Simulation summary

With DFT-PBEsol, we obtain for Mg2ZnAsClI2 (space group Pm) (remark: doubtful) a hole mass (harmonic mean over directions) of 0.375 m_e.
Calculations on Sr2BiInS5 (space group Cmc21) with PET-OMat-S+D3(BJ) (machine-learned potential) yield a shear modulus (Hill average) of 24.52 GPa, a Young's modulus (Hill average) of 62.66 GPa, a highest zone-centre vibration of the computed cell of 351.8 cm⁻¹, a Poisson's ratio (Hill average) of 0.278, a longitudinal speed of sound in a polycrystal of 4.012 km/s and a transverse speed of sound in a polycrystal of 2.225 km/s.
Calculations on TlO (space group I4/mmm) with DFT-r2SCAN yield a density of 9.025 g/cm³, a mean distance to the nearest neighbour of 2.294 Å, a lattice constant a of 4.062 Å, a lattice constant c of 9.832 Å and a mean distance from the Tl site to its 4 nearest neighbours of 2.294 Å.
With DFT-r2SCAN, we obtain for CaPd2PAs (space group I4mm) a density of states within about 0.2 eV of the Fermi level of 0.365 states/eV per atom, a Drude plasma energy (mean over directions) of 4.994 eV, a Drude plasma energy (in the basal plane) of 4.426 eV, a Drude plasma energy (along c) of 5.970 eV, a resistivity times mean free path, ρλ (mean over directions) of 13.49 10⁻¹⁶ Ω m² and a resistivity times mean free path, ρλ (in the basal plane) of 16.41 10⁻¹⁶ Ω m².
Calculations on ZrSn3O8 (space group Pmmm) with PET-OMAD-S (machine-learned potential) yield a volume of 12 Å³/atom.
Calculations on K2O (space group P4_2/mnm) with ωB97X yield a volume of 26 Å³/atom. Measurements on K2O (Fm-3m) find a volume of 22.22 Å³/atom (diffraction).
Calculations on NaGaAs (space group C2/m) ([001]–[010] shear strain: +3.38%) with PBEsol+D3 (remark: without LO-TO splitting) yield a highest zone-center phonon of 274 cm-1.
Calculations on Na2HfCl2Br4 (space group C2/m) with DFT-PBEsol yield a static dielectric constant of 8.
Calculations on SrBa3S4 (space group P4/mmm) with mBEEF yield a formation energy of -2.4 eV/atom.
Calculations on SrNiH6 (space group R-3m) with DD-r²SCANH yield a calculated band gap of 3.8 eV.
Calculations on InAlPSb (space group P2_1/m) with DFT-HSE06 yield a formation energy of -0.1 eV/atom.
Calculations on SbSF (space group Pnma) with r²SCAN+D3(BJ) yield a formation energy of -1.3 eV/atom.
With DFT-HSE06, we obtain for AlBN2 (space group Pmn21) a calculated band gap of 5.7 eV.
Calculations on Mg2AsCl (space group P4/mmm) with DFT-PBEsol yield a density of states within about 0.2 eV of the Fermi level of 0.107 states/eV per atom, a shear modulus (Hill average) of 34.92 GPa, a Young's modulus (Hill average) of 86.61 GPa, an elastic constant C11 of 89.53 GPa, an elastic constant C12 of 35.72 GPa and an elastic constant C13 of 26.48 GPa.
With PET-OMAD-S (machine-learned potential), we obtain for Ca2SSe (space group R-3m) (under biaxial strain of -1.5% in the (0001) plane) a mean lattice thermal conductivity at 300 K of 10.48 W/(m K), a lattice thermal conductivity across the c axis at 300 K of 10.18 W/(m K), a lattice thermal conductivity along the c axis at 300 K of 11.10 W/(m K) and a mean lattice thermal conductivity at 300 K with a single isotope of each element of 11.07 W/(m K).
With DFT-r2SCAN, we obtain for defect chalcopyrite CoGa2S4 a lowest optical phonon at the zone centre (negative if imaginary) of 121.8 cm⁻¹.
Calculations on Ga5AlP2As4 (space group R3) (+3.6% uniaxial strain along [1-100]) with DFT-HSE06 yield a lowest optical phonon at the zone centre (negative if imaginary) of 67.94 cm⁻¹.
Calculations on Ca6ZrS8 (space group Fm-3m) with MS-B86bl yield a hole mass (harmonic mean over directions) of 0.753 m_e.
With DFT-HSE06, we obtain for MgLu3N (space group Pm-3m) a lowest optical phonon at the zone centre (negative if imaginary) of 88.35 cm⁻¹.
Calculations on La2Mn2O3Se2 (space group I4/mmm) with DFT-r2SCAN (remark: without LO-TO splitting) yield a highest zone-center phonon of 456 cm-1.
With CAM-B3LYP+SOC, we obtain for Ag2HgSnSTe3 (space group Cm) (at 2 GPa) a calculated smallest direct gap of 2.608 eV.
With N12, we obtain for AuInSn (space group F-43m) a formation energy of -0.1 eV/atom.
Calculations on SrHOI (space group P6_3mc) (under biaxial strain of -2% in the (0001) plane) with DFT-r2SCAN yield a static dielectric constant of 7.
Calculations on Sb2OSSe (space group C2/m) with HSE06+D3(BJ) yield a bulk modulus of 37 GPa.
Calculations on LaIrAl (space group P-62m) with DFT-PBEsol (remark: without LO-TO splitting) yield a highest zone-center phonon of 320 cm-1.
With MS-PBEl, we obtain for Mo2RuRh3Si2 (space group I4mm) a calculated band gap of 0.0 eV.
Calculations on AlGaSb2O8 (space group P2) (under biaxial strain of +1% in the (001) plane) with DFT-PBEsol yield a static dielectric constant of 13.
With r²SCAN+D3(BJ), we obtain for Sr3Lu2Ag2O5Se2 (space group I4/mmm) an electron effective mass of 0.33 m_e.
With HISS, we obtain for Sr2LaBiO6 (space group R-3) (fixed Ca2LaBiO6 cell) a calculated band gap of 5.1 eV.
With DFT-HSE06, we obtain for Pt3HgO6 (space group Cmmm) a calculated smallest direct gap of 1.129 eV.
Calculations on Hf2TiSe3Te3 (space group P3m1) with HSE06+D3(BJ) yield a lowest optical phonon at the zone centre (negative if imaginary) of 25.05 cm⁻¹.
Calculations on Ta3Mn (space group Cmmm) (on the lattice of W3Mn) with DFT-r2SCAN yield a calculated band gap of 0.0 eV.